Calculated properties

Compound, Symmetry, System, Theory, Remark, Result, lab value
spinel Lu2CdS4, -, -, LDA, -, mean atomic volume 22.9 Å3/atom, volume = 23.41 Å³/atom (diffraction)
NbWMo2Ge8, Pmmm, +2% uniaxial strain along [100], PBEsol, -, density of states within about 0.4 eV of the Fermi energy 0.293 states/eV per atom; total energy per atom referenced to zero strain 4.011 meV per atom; uniaxial stress σ (positive in tension) 4.469 GPa, -
Cd2YCP, P4mm, -, PET-OMAD-S (machine-learned potential), -, softest optical mode frequency at q = 0 (negative if unstable) 31.92 1/cm, -
ordered CdSe0.5Te0.5, R3m, -, PBE, -, mass per unit volume 5.440 g cm⁻³; nearest-neighbor distance averaged over all atoms 2.730 Å; a-axis lattice constant 4.533 Å; c-axis lattice parameter 22.20 Å; average distance from the Cd site to its 4 nearest neighbors 2.778 Å, -
Sb2OSeTe, R3m, -, PBE+D3(BJ), -, mean atomic volume 23.2 Å3/atom, -
PdCuAuSn, F-43m, at 5 GPa, PBE, -, mean atomic volume 16.3 Å3/atom, -
akimotoite (MgSiO3), R-3, "+3% biaxial strain in the (0001) plane, other dimensions held", PBEsol, -, "total energy per atom referenced to zero strain 26.41 meV per atom; average in-plane normal stress (+ tensile, − compressive) 15.53 GPa", -
GeC3, P-6m2, -, GFN1-xTB (tight binding), -, calculated energy gap 0.00 eV, -
Ge2InSb3Se8, C222, -, PBEsol, -, mass per unit volume 5.968 g cm⁻³; nearest-neighbor distance averaged over all atoms 2.773 Å; a-axis lattice constant 7.944 Å; b lattice parameter 11.06 Å; c-axis lattice parameter 7.959 Å; average distance from the In site to its 6 nearest neighbors 2.786 Å, -
Hf2SiN4, Fd-3m, +3% isotropic strain within the (111) plane, PET-MAD-S 1.6 (machine-learned potential), -, "total energy per atom referenced to zero strain 34.45 meV per atom; average in-plane normal stress (+ tensile, − compressive) 15.50 GPa", -
ordered Mg0.25Zn0.75O, Amm2, -, PBEsol, doubtful, ε∞ (isotropic average) 4.558; directionally averaged long-wavelength refractive index 2.135, -
lanthanum yttrium oxide, P-3m1, +1% isotropic strain within the (10-10) plane, r²SCAN, -, calculated energy gap 4.44 eV, -
Ti11VO24, Pmm2, -, PBE, -, formation energy per atom -2.93 eV/atom, -
Rb2GeSe3, C2/m, "-2.4% [001] uniaxial strain, lateral dimensions fixed", PBE0@PBE, -, calculated energy gap 3.13 eV, -
ordered Ru2Ge0.5Si0.5, P-6m2, -, PBE, -, calculated energy gap 0.00 eV, -
moissanite-6H (silicon carbide), -, -, PBE+D3, -, calculated Eg^dir 3.305 eV, "SiC (cubic, F-43m): smallest direct gap = 6.0 eV (300 K)"